Simulation summary

According to HSEsol, orthorhombic FeZr3 (1 0 0) [Cmcm, no. 63] (4.9 Å film) has a calculated band gap of 0.0 eV.
According to DFT (PBEsol), hexagonal AlCo5 (10-10) [P-62m, no. 189] (3.7 Å film) has a calculated band gap of 0.0 eV.
At the MS0 level, Li4Sc3InTe8 [C2/m] shows a calculated band gap of 0.2 eV.
According to HSE06 hybrid DFT, orthorhombic germanium telluride [P212121, no. 19] has a calculated band gap of 0.8 eV. In experiments on GeTe (R3m), the optical gap is 0.8 eV (crystalline, approximate absorption edge, probably Burstein-shifted above the true gap).
At the r²SCAN+D3(BJ)-ATM level, the (001) surface of TaRhP [Pnma] (3.6 Å film) shows a calculated band gap of 0.0 eV. In the lab, bulk TaRhP (C37 (Co2Si type), Pnma) shows a band gap of 0 eV (a metal, no gap).
According to SG4, orthorhombic Ga4LaSc2 (1 0 0) [Immm, no. 71] (8.1 Å film) has a calculated band gap of 0.0 eV.
At the DFT (PBEsol) level, trigonal CsKNaP (10-10) [P-3m1, no. 164] (4.5 Å film) shows a calculated band gap of 0.0 eV.
According to HSE06 hybrid DFT, hexagonal AlCu2Hf [P63/mmc, no. 194] has a calculated band gap of 0.0 eV.
At the HISS level, monoclinic CHf2N3Nb2 (1 1 0) [P2/m, no. 10] (8.0 Å film) shows a calculated band gap of 0.0 eV.
According to DFT-LDA, monoclinic Cu2HgSSeSiTe2 [Cm, no. 8] has a calculated band gap of 0.2 eV.
According to HSE06 hybrid DFT, NbNi2Al5 [I4/mmm] has a calculated band gap of 0.0 eV.
At the TASK level, LaBiO2I2 [P4mm] shows a calculated band gap of 2.6 eV.
At the HSE06 hybrid DFT level, the (10-10) surface of WRh5 [P-62m] (12.2 Å film) shows a calculated band gap of 0.0 eV.
According to HISS+SOC, tetragonal AsGaIn4P4 (1 0 0) [I-4m2, no. 119] (8.2 Å film) has a calculated band gap of 1.9 eV.
According to r²SCAN0, wurtzite-stannite Cu2GeHgS4 [Pmn21, no. 31] has a calculated band gap of 2.1 eV. In the lab, Cu2GeHgS4 (Pmn21) shows a band gap of 1.6 eV (high-temperature orthorhombic).
At the DFT (PBEsol) level, orthorhombic Ge2PdY [Cmcm, no. 63] shows a calculated band gap of 0.0 eV.
At the SOGGA level, the (110) surface of Cs2TaBr6 [Fm-3m] (15.1 Å film) shows a calculated band gap of 0.0 eV.
At the HSE06 hybrid DFT level, monoclinic Cs2HPbSb [P21/m, no. 11] shows a calculated band gap of 0.7 eV.
At the HSE06 hybrid DFT level, a film, in (001) orientation, of CsNaS2Zn (about 8 Å thick (on the ordered crystal's own axes), with Se for the outermost S) shows a calculated band gap of 2.9 eV.
At the DFT (PBEsol) level, cubic In2NY6 (1 1 1) [Fm-3m, no. 225] (5.5 Å film) shows a calculated band gap of 0.0 eV.
At the vdW-DF2 level, rhombohedral HgPb2Sr4 (10-11) [R-3m, no. 166] (9.6 Å film) shows a calculated band gap of 0.0 eV.
At the HSE06 hybrid DFT level, orthorhombic N2OTaY (0 0 1) [Pnma, no. 62] (11.0 Å film) shows a calculated band gap of 2.9 eV. In the lab, bulk N2OTaY (alloy, Pnma) shows a band gap of 2.1 eV (diffuse reflectance).
According to r²SCAN+D3(BJ), orthorhombic O16Pt4SSe3 [Imm2, no. 44] has a calculated band gap of 0.5 eV.
At the HSE06 hybrid DFT level, tetragonal PScSr (1 0 0) [P4/nmm, no. 129] (16.6 Å film) shows a calculated band gap of 0.0 eV.